Computed values

Calculations on SrAg2Sn2 (I4/mmm) with r2SCAN yield a volume of 25.7 Å³ per atom. Measurements on it find a volume of 25.58 Å³/atom (diffraction).
With r2SCAN, we obtain for Cu1 Dy2 Rb1 Se4 (Cmcm) a volume of 26.2 Å³ per atom. Experimentally, Cu1 Dy2 Rb1 Se4 (Cmcm) has a volume of 25.94 Å³/atom (diffraction).